{"formula": "HgMnSe2", "sg": "R3m", "xc": "DFT-r2SCAN", "remark": "not the ground state", "near-Fermi-level density of states (DOS, window half-width ≈ 0.2 eV) [states/eV per atom]": 0.027, "spin polarization ratio near the Fermi energy [%]": 85.27, "largest single-site spin moment (m_max) [μB]": 4.535}
{"formula": "Sr2SnPbSi", "sg": "Pm", "xc": "DFT-PBEsol", "θD from elastic constants [K]": 180.0}
{"formula": "Sn7Ge", "sg": "I-42m", "xc": "DFT-r2SCAN", "volume per atom [Å^3/atom]": 26.5}
{"formula": "Cs2ZnH4", "sg": "I4/mmm", "xc": "TPSS", "theoretical electronic band gap [eV]": 1.98}
{"formula": "La2Al2O2Se3S", "sg": "Pmc21", "xc": "HISS", "speed of sound (shear waves, polycrystal) [km/s]": 2.855, "θD from elastic constants [K]": 352.2}
{"formula": "BaInSiF", "sg": "P4/nmm", "xc": "DFT-PBEsol", "lowest optical phonon frequency at Γ (imaginary shown as negative) [cm^-1]": 59.01}
{"formula": "Ga2Al2PAs3", "sg": "Fmm2", "xc": "LDA (VWN)", "theoretical smallest valence-to-conduction band gap at the same k-point [eV]": 1.117}
{"formula": "Y4N3", "sg": "I4/mmm", "xc": "r²SCAN+SOC", "enthalpy of formation [eV/atom]": -1.63}
{"formula": "PtMn", "sg": "P4/mmm", "case": "-1.6% uniaxial strain along [001]", "xc": "DFT-HSE06", "volume per atom [Å^3/atom]": 15.2, "expt.": "unstrained PtMn (P4/mmm): volume = 13.79 Å³/atom (diffraction)"}
{"formula": "In2AlNAs2", "sg": "P3m1", "xc": "DFT-r2SCAN", "near-Fermi-level density of states (DOS, window half-width ≈ 0.2 eV) [states/eV per atom]": 0.083}
{"formula": "Ir3In2Al", "sg": "P4/mmm", "case": "+1.2% biaxial strain in the (001) plane", "xc": "DFT-PBEsol", "remark": "without LO-TO splitting", "maximum zone-center phonon frequency (no LO-TO splitting) [cm^-1]": 355}
{"formula": "W2S3Te", "sg": "Pm", "xc": "HSE06+D3", "theoretical electronic band gap [eV]": 1.47}
{"formula": "Ba5MgS6", "sg": "C2/m", "xc": "SevenNet-0 (machine-learned potential)", "remark": "without LO-TO splitting", "maximum zone-center phonon frequency (no LO-TO splitting) [cm^-1]": 238}
{"formula": "Ti2V2Au", "sg": "I4/mmm", "xc": "DFT-r2SCAN", "phonon contribution to the basal-plane electrical resistivity at room temperature [μΩ·cm]": 43.56, "c-axis electron-phonon resistivity at room temperature [μΩ·cm]": 76.08, "electron-phonon mass enhancement parameter λ": 0.749, "electron mean free path at room temperature [nm]": 2.439}
{"formula": "RbBrF2", "sg": "R-3m", "xc": "r²SCAN-L", "enthalpy of formation [eV/atom]": -1.86}
{"formula": "Nb5V", "sg": "Cmmm", "xc": "DFT-r2SCAN", "near-Fermi-level density of states (DOS, window half-width ≈ 0.2 eV) [states/eV per atom]": 1.525}
{"formula": "NiAs-type BaO", "sg": "P63/mmc", "xc": "DFT-r2SCAN", "B0 [GPa]": 75, "expt.": "BaO (halite, Fm-3m): bulk modulus = 66.2 GPa (298 K, isothermal, K' fixed at 5.7)"}
{"formula": "SrSnO3", "sg": "Cmcm", "xc": "HISS", "volume per atom [Å^3/atom]": 13.0, "expt.": "SrSnO3 (Pnma): volume = 13.13 Å³/atom (diffraction)"}
{"formula": "NbRu2RhAl2", "sg": "P4mm", "xc": "DFT-HSE06", "theoretical electronic band gap [eV]": 0.00}
{"formula": "orthorhombic bismuth(III) sulfide", "xc": "DFT (LDA)", "enthalpy of formation [eV/atom]": -0.41, "expt.": "formation enthalpy = -143.1 kJ/mol (bismuthinite)"}
{"formula": "HP3-silicon disulfide", "case": "-1.5% uniaxial deformation along [001]", "xc": "DFT-PBEsol", "total energy per atom referenced to zero strain [meV atom⁻¹]": 0.298, "applied uniaxial stress (σ > 0 for tension) [GPa]": -0.309}
{"formula": "In4GaNSb4", "sg": "R3m", "xc": "optB86b-vdW", "remark": "doubtful: it includes the strain energy of another functional's geometry", "enthalpy of formation [eV/atom]": 0.14}
{"formula": "SrCo2In2", "sg": "I4/mmm", "xc": "DFT-HSE06", "remark": "without LO-TO splitting", "maximum zone-center phonon frequency (no LO-TO splitting) [cm^-1]": 297}
{"formula": "CaLa2TiO6", "sg": "R3", "xc": "DFT-PBEsol", "remark": "doubtful", "hole effective mass (harmonic mean over directions) [m₀]": 2.345}
{"formula": "Hg3SSe2", "sg": "C2/c", "xc": "DFT-r2SCAN", "hole effective mass (harmonic mean over directions) [m₀]": 0.696}
{"formula": "NiAs-type AuSn", "xc": "r²SCAN+rVV10", "near-Fermi-level density of states (DOS, window half-width ≈ 0.4 eV) [states/eV per atom]": 0.316}
{"formula": "CaIn2Sn2", "sg": "P-3m1", "case": "in the CaIn2Ge2 lattice", "xc": "DFT-r2SCAN", "mean distance to the closest neighbouring atom [angstrom]": 2.828, "average distance from the Sn site to its 7 nearest neighbors [angstrom]": 2.921}
{"formula": "BiSbOS2", "sg": "Ima2", "case": "on the lattice of YBiOS2", "xc": "DFT-PBEsol", "mean distance to the closest neighbouring atom [angstrom]": 2.414, "average distance from the Sb site to its 2 nearest neighbors [angstrom]": 2.218}
{"formula": "Al8P4As3Sb", "sg": "P3m1", "xc": "DFT-r2SCAN", "a-axis length [angstrom]": 3.976, "c [angstrom]": 26.20, "theoretical density [g/cc]": 3.177, "mean distance to the closest neighbouring atom [angstrom]": 2.414, "shortest center-to-vertex distance in the Sb coordination polyhedron [angstrom]": 2.555, "longest center-to-vertex distance in the Sb coordination polyhedron [angstrom]": 2.653}
{"formula": "LuTiNO2", "sg": "I212121", "xc": "MACE-MPA-0+D3(BJ) (machine-learned potential)", "remark": "without LO-TO splitting", "maximum zone-center phonon frequency (no LO-TO splitting) [cm^-1]": 798}
{"formula": "LaThN2I", "sg": "P21/m", "xc": "DFT-PBEsol", "isotropic shear modulus μ (Hill approximation) [GPa]": 17.69, "Hill Young's modulus EH [GPa]": 47.51, "Poisson's ratio (Voigt–Reuss–Hill average)": 0.343, "longitudinal sound speed in the polycrystalline material [km/s]": 3.252, "speed of sound (shear waves, polycrystal) [km/s]": 1.589}
{"formula": "silver thiogallate", "sg": "I-42d", "case": "in the AgInS2 lattice", "xc": "DFT-r2SCAN", "mean distance to the closest neighbouring atom [angstrom]": 2.450, "average distance from the Ga site to its 4 nearest neighbors [angstrom]": 2.371}